Crystal; Symmetry; Case; Method; Result; lab value
Ag3AsS4; Pmn21; -; PBEsol; ΔH_f -0.09 eV/atom; -
MnRuP₄; P2/m, No. 10; -; PBEsol+DMFT; "maximum long-time d-shell magnetic moment in the paramagnetic phase 1.087 Bohr magnetons; largest instantaneous d-shell moment m_inst 2.059 Bohr magnetons; quasiparticle mass enhancement 2.280"; -
ordered TaTe₁.₅Se₀.₅; P-3m1, No. 164; -; r²SCAN+D3(BJ); "density ρ 8.740 g cm⁻³; average distance from each atom to its closest neighbor 2.707 angstrom; length of lattice vector a 7.259 angstrom; lattice parameter c 6.859 angstrom; average nearest-neighbor distance around Se (CN = 3) 2.600 angstrom; average nearest-neighbor distance around Te (CN = 3) 2.785 angstrom"; -
MgTiN₂; R-3m, No. 166; (0001) plane strained biaxially by +1%; PET-OMAD-S (machine-learned potential); "ΔE vs. the undeformed cell 3.110 meV atom⁻¹; mean in-plane stress (negative in compression) 5.073 GPa"; -
TiPd₂Cd; P4/mmm, No. 123; -; optB86b-vdW; volume 16.5 A^3/atom; -
BaPt₂Zn₃; P6/mmm, No. 191; -; PET-MAD-S 1.6 (machine-learned potential); volume 19.6 A^3/atom; -
chalcopyrite MgSiAs₂; -; -; r²SCAN; "length of lattice vector a 5.912 angstrom; lattice parameter c 10.70 angstrom; density ρ 3.592 g cm⁻³; average distance from each atom to its closest neighbor 2.424 angstrom; average nearest-neighbor distance around Si (CN = 4) 2.360 angstrom"; a = 5.908, c = 10.6 Å
Ti₃IrRhIn₃; P-6, No. 174; -; PBEsol; "C44 71.53 GPa; VRH Poisson's ratio 0.291; longitudinal acoustic velocity (polycrystalline average) 5.043 km s⁻¹; aggregate shear-wave velocity V_S 2.740 km s⁻¹; elastic Debye temperature θ_D 352.2 K"; -